First-principles data

## Rh2Cd3AuZn6 in #107
SOGGA results
remark: doubtful: the cell and its end members may not have kept one structure
mixing enthalpy with respect to P4/mmm RhAu2Zn3 and P4/mmm RhCd2Zn3: -9.381 meV/atom

## Mo3TiC2Ge2 in #156
vdW-DF2 results
theoretical band gap: 0.00 eV

## CuAlW2O8 in C2/c
PET-MAD-S 1.6 (machine-learned potential) results
Debye temperature ΘD from the average sound velocity: 435.6 K

## Zr4Ta4Si3Ge in Amm2
PET-MAD-S 1.6 (machine-learned potential) results
ΔEf: -0.74 eV/atom

## Al6PAs5 in #21
DFT-r2SCAN results
wavenumber of the lowest-lying optical phonon at the Brillouin zone centre (negative if imaginary): 100.6 cm⁻¹
Tr(κL)/3 at room temperature: 55.66 W m⁻¹ K⁻¹
average κL at room temperature (isotopically pure): 55.66 W m⁻¹ K⁻¹

## CoPdNi2 in #160, (0001) biaxial strain, ε∥ = +2.4%, ε⊥ = 0
DFT (LDA) results
electronic DOS in a window of about ±0.2 eV centered on the Fermi energy: 1.404 states/eV per atom
mean Fermi speed: 2.505 10⁵ m/s
spin polarization P close to the Fermi level: -71.72 %
maximum local spin moment: 1.780 μB

## Sc3ZnAl2 in #123
AM05 results
electronic DOS in a window of about ±0.2 eV centered on the Fermi energy: 0.573 states/eV per atom

## Ta2Pd in #139
DFT-PBEsol results
ρλ figure of merit for basal-plane transport: 6.252 10⁻¹⁶ Ω m²
c-axis resistivity–mean free path product: 9.919 10⁻¹⁶ Ω m²

## CaPtSiGe2 in #107
DFT-r2SCAN results
lattice parameter a: 4.378 Å
c lattice constant: 9.914 Å
mass per unit volume: 7.140 g cm⁻³
average nearest-neighbor distance ⟨dNN⟩: 2.583 Å
min. Pt–1NN distance: 2.326 Å
longest Pt–X distance (X = first-shell neighbor): 2.507 Å

## beta-cristobalite SiO2 in I-42d, +1% uniaxial strain along [110]
optB88-vdW results
atomic volume: 13.6 Å³ per atom
experiment: unstrained SiO2 (P3121): volume = 12.62 Å³/atom (diffraction)

## SbRh3 in #221
WC+SOC results
electronic DOS in a window of about ±0.2 eV centered on the Fermi energy: 0.615 states/eV per atom
mean Fermi speed: 3.076 10⁵ m/s

## ordered BaMg0.5Cd0.5Zn2Au2 in #12
DFT-r2SCAN results
electronic DOS in a window of about ±0.4 eV centered on the Fermi energy: 0.424 states/eV per atom

## LaNi2P2 in #139, -1% (001) biaxial strain
DFT-r2SCAN results
electronic DOS in a window of about ±0.2 eV centered on the Fermi energy: 0.559 states/eV per atom
Drude plasma energy ħω_p averaged over directions: 4.474 eV
in-plane Drude plasma frequency: 4.388 eV
c-axis unscreened plasma energy: 4.641 eV
directionally averaged resistivity–mean free path product: 12.11 10⁻¹⁶ Ω m²
ρλ figure of merit for basal-plane transport: 12.40 10⁻¹⁶ Ω m²

## Ca2Al3 in #43
DFT-PBEsol results
wavenumber of the lowest-lying optical phonon at the Brillouin zone centre (negative if imaginary): 113.5 cm⁻¹
λ: 0.327
300 K electron mean free path: 5.563 nm

## CaCdZnS3 in Cm
r2SCAN+D3(BJ)-ATM results
ΔEf: -1.33 eV/atom

## Rh3Ag2Sb in #164, -1.2% (0001) biaxial strain
DFT-HSE06 results
theoretical band gap: 0.00 eV